crystal	space group	system	method	remark	volume [Å³/atom]	experimental value
Ti4O5	#87	-	HSE06	-	10	-
Ga5P2As2Sb	R3m	-0.5% biaxial strain in the (10-10) plane	HSE06	-	23	-
MgPbSSe	C2/m	-	PBEsol	-	23	-
GeN3Cl	#11	-	MACE-MPA-0 (machine-learned potential)	doubtful: it relaxed to a cell whose proportions differ from the given one's by over 8%	20	-
HfMoSn2S8	#12	under 2 GPa pressure	PET-OMat-S (machine-learned potential)	-	23	-
ordered Rb0.5Cs0.25K0.25AgS	#12	+1% (100) biaxial strain	PBEsol	-	27	-
ZrNiSi4	#166	-	r²SCAN+rVV10	-	16	-
ordered Mg0.75Zn0.25O	#187	+3% strain applied along the [11-20] axis	PBEsol	-	11	-
Sr3STe2	#12	-	r²SCAN	-	34	-
Ca3AlO	#221	-0.5% strain applied along the [110] axis	AM05	doubtful: the k-mesh, or the interpolation on it, may be too coarse	22	-
CaCuF6	R-3	-0.8% biaxial strain in the (0001) plane	SevenNet-l3i5 (machine-learned potential)	-	14	-
AuNi3	#221	-	HSE06	-	13	-
C54 titanium digermanide	-	-1% strain applied along the [001] axis	LDA	-	15	unstrained TiGe2 (Fddd): volume 15.97 Å³/atom (diffraction)
TaWVC3	#146	-	vdW-DF2	-	11	-
Nb2Ni3RhAl6	#107	under 5 GPa pressure	PET-MAD-S 1.6 (machine-learned potential)	-	13	-
GaBP2	P-4m2	+0.8% uniaxial strain along [100]	r²SCAN	-	16	-
ordered CsAuZn0.5Hg0.5Te2	#21	-	r²SCAN	-	37	-
ordered CuS0.5Te0.5	#122	-	PBEsol	-	20	-
NaLiCdI4	#10	-	OFR2	-	32	-
MnSnF6	#148	-	PBEsol	not the ground state; doubtful: two programs disagree under PBEsol	15	volume 14.93 Å³/atom (diffraction)
strontium nickelate	#186	-	r²SCAN	-	12	-
Co2NiPt3Cu6	#12	-	EAM (force field)	-	12	-
Ta2AuGa	Cmm2	-	r²SCAN	-	17	-
SbInO3	#33	-	r²SCAN	-	14	-